Simulation summary

Formula	Space group	System	Theory	Remark	Result	expt.
(CO2)(BF3)2	P-1	-	the Bethe-Salpeter equation for an X-ray absorption spectrum (on r2SCAN's bands)	-	O K-edge XANES first-peak cross section (BSE) 5.96 Mb	-
Li2Cu5S5	R-3m	-	DFT-r2SCAN	-	compression modulus 65 GPa	-
ScSnS3	R-3	-	DFT-HSE06	-	calculated band gap 1.2 eV	-
Sr3NdO4	Pm-3m	-	r2SCAN+rVV10	-	modulus of elasticity in shear 68 GPa; modulus of elasticity in tension 170 GPa	-
(1 0 0)-oriented BaLaTi2O5N surface	Pmc2_1	-	DFT-r2SCAN	-	surface energy σ 0.9 J/m^2	-
Ca3Al2Ge3O12 garnet	-	-	DD-r2SCANH with spin-orbit coupling	-	DD-r²SCANH Eg(min. direct) − Eg(fundamental) 0.00 eV	-
Zn(NO2)F3	P6_3/m	-	HSE06+D3	-	calculated band gap 4.9 eV	-
Ag2BeGeO4	I-4	-	AMSET without the carriers' screening of phonons (r2SCAN's bands fitted to HSE06's, with spin-orbit coupling)	-	fraction of hole scattering due to polar phonons in the pure crystal at 900 K 91 %; p-type power factor anisotropy at 900 K (AMSET, best-axis peak over worst-axis value at the same doping) 5.4; maximum p-type power factor along the best axis at 900 K from AMSET 2.6 μW/(cm K²); p-type conductivity at p = 10¹⁹ cm⁻³ and 900 K (AMSET) 0.00 S/cm; AMSET carrier mobility at a p-type doping level of 10¹⁹ cm⁻³ and T = 900 K 0.0 cm2/V·s	-
Rb4Bi4O11F	P4/mmm	-	r2SCAN+rVV10	with spin-orbit coupling	energy relative to competing phases 44 meV per atom	-
Cu3Cd2Zn	P63/mmc	-	DFT-r2SCAN	-	compression modulus 112 GPa	-
FeRh3Be16Al4	P3m1	-	DFT-r2SCAN	the magnetic order is undecided	highest magnetic moment on any atom 1.21 Bohr magnetons; magnetization 0.00 T; magnitude of the spin polarisation P at the Fermi energy 0.00 %; energy advantage of parallel spin alignment over the best alternative arrangement -13 meV per magnetic atom	-
thorium(IV) silicate	P2_1/c	-	DFT-HSE06	-	calculated band gap 6.9 eV	-
lead niobate	Pbcn	-	DFT-HSE06	-	formation energy -2.4 eV per atom	-
Be2SnGeP4	P-4m2	-	DFT-r2SCAN	-	net spin moment 0.0 Bohr magnetons per atom	-
(1 1 0)-oriented ScSbTe surface	P4/nmm	-	DFT-r2SCAN	-	surface energy σ 0.4 J/m^2	-
PaBO4	I4_1/amd	-	DFT-HSE06	-	calculated direct band gap 4.38 eV; calculated SOC-corrected band gap 4.23 eV	-
Pt2SnSiSe2	R3	temperature: 900, bands: hse06, carriers: holes, doping: 19	phonons at Γ and the response to a field (r2SCAN+rVV10)	-	total (electronic + ionic) dielectric constant passed to AMSET 25.1; effective polar phonon frequency in energy units 27 meV	-
Mg3Ag	Pm-3m	-	DFT-PBEsol	-	mean atomic volume 20 Å^3/atom	-
Nb2MoGe2	P4/mbm	-	DFT-r2SCAN	-	modulus of elasticity in shear 105 GPa; modulus of elasticity in tension 267 GPa	-
PtGeS	Pca21	-	DFT-r2SCAN	-	mean atomic volume 17 Å^3/atom	-
calcium indium sulfide	Cccm	gap: HSE06, wavelength: 193, period: 100, width: 30, height: 150	r2SCAN with the gap of HSE06, with independent particles	-	refractive index n of the film at 193 nm 2.63; film k at 193 nm 1.76	-
V2SiO5	Fddd	-	r2SCANh	-	calculated band gap 2.2 eV	-
nickel titanium oxide	R3c	-	DFT-r2SCAN	-	highest magnetic moment on any atom 1.59 Bohr magnetons; magnetization 0.00 T; energy advantage of parallel spin alignment over the best alternative arrangement -14 meV per magnetic atom	NiTiO3 (R-3): ordered moment = 2.25 μB (powder, for Ni, neutron diffraction), saturation moment per atom = 0.446 μB (in a saturating field, 1.5 K, pulsed-field magnetisation)
PtSnS4	P2/c	-	r2SCAN+rVV10	-	formation energy -0.5 eV per atom	-